Simulation summary

compound  space group  theory  remark  volume per atom [Å^3/atom]  observed
hexagonal Cu2La  P6/mmm  DFT-PBE  -  21.0  volume = 20.76 Å³/atom (diffraction)
CuCrO2  R-3m  RPBE  -  11.4  volume = 10.91 Å³/atom (diffraction)
cubic tetraiodosilane (SiI4)  Pa-3  DFT-PBE  -  56.5  volume = 42.98 Å³/atom (diffraction)
monoclinic InCdCsTe3  C2/c  HSE06+D3  it relaxed far from the starting structure  38.0  volume = 39.58 Å³/atom (293 K, diffraction)